Simulation summary

Calculations on Al4PtTb2Si2 [I4/mmm] with r²SCAN yield a formation energy per atom of -0.80 eV atom⁻¹.
With HSE, we obtain for BiAl2P [I-42d] a computed smallest direct gap of 1.46 eV, a computed SOC-corrected band gap of 1.18 eV, a density of 4.80 g/cm^3 and an energy relative to competing phases of 58 meV atom⁻¹.
With r²SCAN, we obtain for Hf3GeO8 [I-42m] (remark: without LO-TO splitting) a highest optical phonon frequency at Γ of 771 1/cm.
Calculations on the (221) surface of SnRuCo2 [Fm-3m] with r²SCAN yield a surface formation energy of 1.56 J/m^2.
As measured, TiPtSn (F-43m) has a volume of 19.48 Å³/atom (diffraction). Calculations on half-Heusler TiPtSn [F-43m] with optB86b-vdW yield a volume per atom of 19.8 Å³/atom.
With GGA-PBEsol, we obtain for a neutral Ir-site vacancy in Ir2Pr2Li [Immm] (Ir-rich conditions) a defect formation energy of 1.45 eV.
With r²SCAN, we obtain for the (010) surface of Ag6SrO4 [Pnna] a surface formation energy of 0.92 J/m^2.
Calculations on Cu3BaS3 [Pm-3n] with HSE yield a computed Eg of 0.00 eV.